With DFT-HSE06, we obtain for MgMnSeTe (Pm) a computed band gap of 0.95 eV.
Calculations on Ba2ZrTiO6 (Fm-3m, no. 225) with HSE03 yield a computed band gap of 3.67 eV. In experiments on Ba2ZrTiO6 (alloy, Pm-3m), the band gap is 3.3 eV (diffuse reflectance).
With PBE0@PBE, we obtain for rutile SnO2 (P42/mnm) a computed band gap of 3.06 eV. When SnO2 (P42/mnm) is measured, the band gap is 3.6 eV (tetragonal).
Calculations on ScLuF6 (P2/m) with DFT-PBE yield a computed band gap of 4.93 eV.
With PBEsol+U, we obtain for SrMgNi4O8 (I-4m2, no. 119) (FM state) a computed band gap of 1.34 eV.
Calculations on PtNiGeSi (Pmc21) (+1.5% shear strain between [001] and [100]) with DFT-PBEsol yield a computed band gap of 0.00 eV.
With DFT (LDA), we obtain for MgPbBi2 (P4/mmm, no. 123) (ε_biax = -2.4% in the (001) plane) a computed band gap of 0.00 eV.
With r2SCAN+rVV10, we obtain for ReSeTe (P-6m2, no. 187) a computed band gap of 0.00 eV.
With DFT-HSE06, we obtain for MoSeTe (P-6m2) a computed band gap of 1.03 eV.
Calculations on CrAl2N3 (Pmmn, no. 59) (fixed TiAl2N3 cell) with DFT-r2SCAN yield a computed band gap of 0.52 eV.
Calculations on hafnium titanate (P-4m2, no. 115) (fixed HfSnO4 cell) with GW (G0W0@PBE) yield a computed band gap of 3.56 eV. In experiments on HfTiO4 (orthorhombic, Pbcn), the optical gap is 3.42 eV (film, annealed, indirect allowed transition, XPS Hf:Ti 0.38:0.62, optical absorption).
With DFT-PBEsol, we obtain for Zr2AlN (P63/mmc) (+0.8% biaxial strain in the (0001) plane) a computed band gap of 0.00 eV.